Computed values

At the r2SCAN level, Zr2O (Imma) shows a volume of 16.1 Å³/atom.
According to r2SCAN, trigonal FeAlN₂ (P3m1, No. 156) has a volume of 10.9 Å³/atom.
According to r2SCAN, hexagonal Ta₂N₃ (P6₃/mmc, No. 194) has a volume of 12.7 Å³/atom.
At the HSE06 level, monoclinic SrAu₂TiO₄ (C2/c, No. 15) shows a volume of 15.1 Å³/atom.
According to r2SCAN+rVV10, rhombohedral Sc₂Se₃ (R3̄c, No. 167) has a volume of 24.0 Å³/atom.
According to r2SCAN+rVV10, trigonal GaCH₃Te (P3m1, No. 156) has a volume of 15.8 Å³/atom.
According to r2SCAN, NbAs (P-6m2) has a volume of 17.6 Å³/atom. Experimentally, NbAs (I41md) has a volume of 17.39 Å³/atom (diffraction).
At the r2SCAN level, orthorhombic OsPt₂ (Immm, No. 71) shows a volume of 14.8 Å³/atom.
At the r2SCAN+rVV10 level, rhombohedral InAlGe₂Se₂ (R3m, No. 160) shows a volume of 25.6 Å³/atom.
At the r2SCAN level, ZnSCl2 (C2) shows a volume of 30.6 Å³/atom.
At the r2SCAN+rVV10 level, monoclinic MgPtTe₄ (P2/m, No. 10) shows a volume of 26.5 Å³/atom.
At the r2SCAN level, Y2Bi12InIrO24 (R-3) shows a volume of 16.6 Å³/atom.
At the r2SCAN+rVV10 level, monoclinic Bi₄Te₅ (C2/m, No. 12) shows a volume of 40.1 Å³/atom.
According to r2SCAN, monoclinic Li₄Sc₃Zr₇Co₈Cu₃Sn₆Sb₄ (Cm, No. 8) has a volume of 17.0 Å³/atom.
According to r2SCAN, orthorhombic Li₁₁Ti₂₄N₃₆ (Cmmm, No. 65) has a volume of 9.4 Å³/atom.
At the r2SCAN level, PdInSb (P42/mmc) shows a volume of 22.8 Å³/atom.
At the r2SCAN+rVV10 level, rhombohedral Th₄Ge₃Bi (R3̄m, No. 166) shows a volume of 29.4 Å³/atom.
At the r2SCAN level, tetragonal CsAcTa₂O₇ (P4/mmm, No. 123) shows a volume of 16.1 Å³/atom.
At the r2SCAN level, triclinic InVO₄ (P1̄, No. 2) shows a volume of 11.3 Å³/atom. Measurements on InVO4 (Cmcm) find a volume of 13.53 Å³/atom (diffraction).
According to r2SCAN, orthorhombic BaThO₃ (Pnma, No. 62) has a volume of 18.3 Å³/atom. Experiment gives BaThO3 (Pm-3m) a volume of 17.98 Å³/atom (diffraction).
According to r2SCAN, trigonal CsTi₂₇Mo₆C₃₀O₆ (P3̄1m, No. 162) has a volume of 11.1 Å³/atom.
According to r2SCAN+rVV10, trigonal Ta₃Se₇ (P3̄, No. 147) has a volume of 23.8 Å³/atom.
At the r2SCAN level, cubic ScRh₂Ga (Fm3̄m, No. 225) shows a volume of 14.8 Å³/atom.
According to r2SCAN, cubic HfFeSn (F4̄3m, No. 216) has a volume of 20.1 Å³/atom.
According to HSE06, orthorhombic BaBi₂S₄ (Pnma, No. 62) has a volume of 27.3 Å³/atom.
At the r2SCAN+rVV10 level, cubic PbGeClF₃ (P2₁3, No. 198) shows a volume of 18.6 Å³/atom.
At the r2SCANh level, triclinic Ag₂₃PbHgO₄(PO₄)₇ (P1, No. 1) shows a volume of 13.9 Å³/atom.
According to r2SCAN+rVV10, Cs4Rb2C32Te9 (Pmm2) has a volume of 21.1 Å³/atom.
At the r2SCAN+rVV10 level, triclinic Rh₂Ge₃Te₂Se (P1̄, No. 2) shows a volume of 21.9 Å³/atom.
At the r2SCAN level, orthorhombic KTiON (I2₁2₁2₁, No. 24) shows a volume of 16.6 Å³/atom.
At the HSE06 level, monoclinic Zn₆Ti₁₃O₃₂ (P2/m, No. 10) shows a volume of 10.9 Å³/atom.
At the r2SCAN+rVV10 level, Cd5Al4S11 (C2) shows a volume of 22.9 Å³/atom.